Calculated properties

Formula  Space group  System  Theory  Remark  Result  measured
Al2GaZn2  P2/m  -  r²SCAN  -  N(E) within ~0.2 eV of EF 0.309 states/eV per atom; isotropically averaged Drude plasma energy 10.14 eV; directionally averaged resistivity–mean free path product 6.954 10⁻¹⁶ Ω m²  -
NiAuP  P4/nmm  -  GGA-PBEsol  -  E_form -0.13 eV/atom  -
ordered CuGa0.5Al0.5O2  Pmma  -  PET-OMAD-S (machine-learned potential)  -  G_Hill 69.27 GPa; VRH-averaged elastic modulus E 183.0 GPa; Hill-averaged Poisson ratio 0.321; polycrystalline longitudinal sound velocity 6.769 km/s; polycrystalline shear wave velocity 3.477 km/s; elastic Debye temperature θD 530.7 K  -
IrY3Mg3Si2  P-62m  -  optB86b-vdW  -  E_form -0.68 eV/atom  -
HfSiGe2O8  Cmmm  -  GGA-PBEsol  -  directional harmonic mean hole mass ⟨1/mh*⟩⁻¹ 1.729 mₑ; G_Hill 131.5 GPa; VRH-averaged elastic modulus E 332.1 GPa; Hill-averaged Poisson ratio 0.263; polycrystalline longitudinal sound velocity 7.755 km/s  -
tungstenite (tungsten disulfide)  P63/mmc  shear strain of +3.38% between the [11-20] and [0001] directions  MACE-MPA-0+D3(BJ) (machine-learned potential)  -  min. optical phonon freq. at Γ (imag. as negative) 21.49 cm-1  -
copper germanium sulfide (Cu2GeS3)  Imm2  -  r2SCAN+rVV10  -  computed bandgap energy 0.00 eV  Cu2GeS3 (Cc): band gap = 1.65 eV (powder, 295 K, quantum-efficiency edge)
Ni2LaP2  I4/mmm  -  r²SCAN  without LO-TO splitting  ω_max(Γ) 315 cm-1  -
strontium disulfide (SrS2)  I4/mcm  under an applied pressure of 1.5 GPa  r²SCAN  -  unit-cell parameter a 6.079 angstrom; unit-cell parameter c 7.601 angstrom; ρ_calc 3.588 g/cm3; mean distance to the closest neighbouring atom 2.422 angstrom; shortest bond length from Sr to its first coordination sphere 3.073 angstrom; longest center-to-vertex distance in the Sr coordination polyhedron 3.073 angstrom  SrS2 (I4/mcm) at ambient pressure: a = 6.095, c = 7.616 Å (cell quoted from ICSD entry 642)
CoPt8  I4/mmm  +1.5% biaxial strain in the (001) plane  r²SCAN  -  unit-cell parameter a 8.431 angstrom; unit-cell parameter c 3.822 angstrom; ρ_calc 19.80 g/cm3; mean distance to the closest neighbouring atom 2.727 angstrom; shortest bond length from Pt to its first coordination sphere 2.717 angstrom; longest center-to-vertex distance in the Pt coordination polyhedron 2.874 angstrom  -
TaNi6Sn  P4/mmm  +2% biaxial strain in the (110) plane  HSE  -  min. optical phonon freq. at Γ (imag. as negative) 105.6 cm-1  -
SrPdH4  Immm  -  r²SCAN  -  unit-cell parameter a 4.174 angstrom; unit-cell parameter b 5.032 angstrom; unit-cell parameter c 7.056 angstrom; ρ_calc 4.439 g/cm3; mean distance to the closest neighbouring atom 1.807 angstrom; shortest bond length from H to its first coordination sphere 1.632 angstrom  -
Hg4CdSe2Te3  Imm2  +1% biaxial strain in the (010) plane  r²SCAN  -  unit-cell parameter a 4.599 angstrom; unit-cell parameter b 4.512 angstrom; unit-cell parameter c 32.06 angstrom; ρ_calc 7.264 g/cm3; mean distance to the closest neighbouring atom 2.773 angstrom; shortest bond length from Hg to its first coordination sphere 2.710 angstrom  -
ordered In0.25Ga0.75N  P-43m  -  GGA-PBEsol  -  G_Hill 87.55 GPa; VRH-averaged elastic modulus E 224.4 GPa; highest Γ-point phonon frequency of the simulation cell 649.6 cm-1; E_mix (ref. GaN and InN, both F-43m) 41.71 meV atom⁻¹; Hill-averaged Poisson ratio 0.282; estimated Vickers hardness (empirical correlation) 13.22 GPa  -
rutile SnO2  P42/mnm  -  r²SCAN  -  relative energy vs. the Cc polymorph -475.3 meV atom⁻¹  -
SnCdNaK  F-43m  -  PET-OMat-S (machine-learned potential)  -  bulk modulus B 20 GPa  -
Ca2LaN2  R-3m  -  TM  doubtful: it includes the strain energy of another functional's geometry  E_form -1.01 eV/atom  -
WVSiGe3  Cm  -  r²SCAN  -  E_form -0.06 eV/atom  -
Cu2Ni  P-3m1  -  OFR2  -  N(E) within ~0.4 eV of EF 0.654 states/eV per atom  -
Ga2CuAgSe4  I-4  under an applied pressure of 6 GPa  GGA-PBEsol  -  min. optical phonon freq. at Γ (imag. as negative) 22.38 cm-1  -
IrKSe2  R3m  -  GGA-PBEsol  without LO-TO splitting  ω_max(Γ) 221 cm-1  -
Au3Sn  Pmmn  -  MS-B86bl  -  N(E) within ~0.2 eV of EF 0.244 states/eV per atom  -
Sn4SrSe2S3  Immm  -  r2SCAN+rVV10+SOC  -  average volume per atom 26.0 Å³/atom  -
ordered SnPtS3.5Te0.5  Cm  shear strain of +5.4% between the [001] and [010] directions  SCAN+rVV10  -  computed min. direct gap 0.911 eV  -
PtTi2ScN  I4/mcm  -  LDA  -  E_form -1.50 eV/atom  -
zircon-type yttrium orthovanadate  -  under an applied pressure of 6 GPa  HLE17  -  computed bandgap energy 3.01 eV  YVO4 (I41/amd) at ambient pressure: band gap = 3.8 eV
Ta2WTi  Fm-3m  -  rMS-RPBEl  -  average volume per atom 16.9 Å³/atom  -
Li4PdYb  F-43m  -  GGA-PBEsol  -  G_Hill 5.32 GPa; VRH-averaged elastic modulus E 15.11 GPa; single-crystal elastic constant C11 36.76 GPa; single-crystal elastic constant C12 29.13 GPa; single-crystal elastic constant C44 6.64 GPa; Hill-averaged Poisson ratio 0.420  -
AgLuYO2  I4mm  -  HSE  -  min. optical phonon freq. at Γ (imag. as negative) 67.99 cm-1  -
Hg4CeSr3  Im-3m  -  GGA-PBEsol  -  average volume per atom 28.9 Å³/atom  -
MgLa2GeO6  R-3  at 15 GPa  HSE  -  computed min. direct gap 6.117 eV  -
ordered Si0.25Ge0.75  I-42d  -  PET-OMAD-S (machine-learned potential)  -  min. optical phonon freq. at Γ (imag. as negative) 82.39 cm-1  -